Calculated properties

- ordered GeS0.2Te0.8 [Cm]: PET-MAD-S 1.6 (machine-learned potential) bulk modulus 30 GPa
- 3R-MoTe2, atomically thin sheet, 1 monolayer: rev-vdW-DF2 electron affinity 3.97 eV [observed: MoTe2 (P63/mmc): electron affinity 4.14 eV (film, 5.6 nm, UPS valence edge combined with the Tauc gap)]
- InBPSb (11-20) surface [P3m1], film thickness 7.8 Å: GGA-PBEsol mean distance to the nearest neighbour 2.147 Å, distance between the film's outermost nuclei 6.394 Å, shortest distance between two atoms 1.859 Å
- SnCu, film with its surfaces parallel to the (10-10) planes, about 7 Å thick, with gold in place of the outermost tin: GGA-PBE work function 4.95 eV
- KO3Br [R3m]: r²SCAN hole mass (harmonic mean over directions) 1.455 m_e
- HfC [P63mc], N_C (site 2 of 2), on 1 of 16 sublattice sites: PBE0 (remark: doubtful: the k-mesh, or the interpolation on it, may be too coarse) theoretical widest gap near the Fermi level 1.363 eV, net spin moment of the cell 0.500 μB, largest spin moment on one atom 0.029 μB
- IrPtCu2Al8 [C222], Sn_Al (next to 11 Al, 2 Cu and 2 Ir), on 1 of 24 sublattice sites: GGA-PBE lattice constant a 5.020 Å, lattice constant b 8.694 Å, lattice constant c 8.662 Å, mean distance from the doped site to its 15 nearest neighbours 3.051 Å, change in volume per atom 1.370 %
- Ge2Bi2Se5 [P-3m1], atomically thin sheet, 1 monolayer: LDA ionization potential 5.70 eV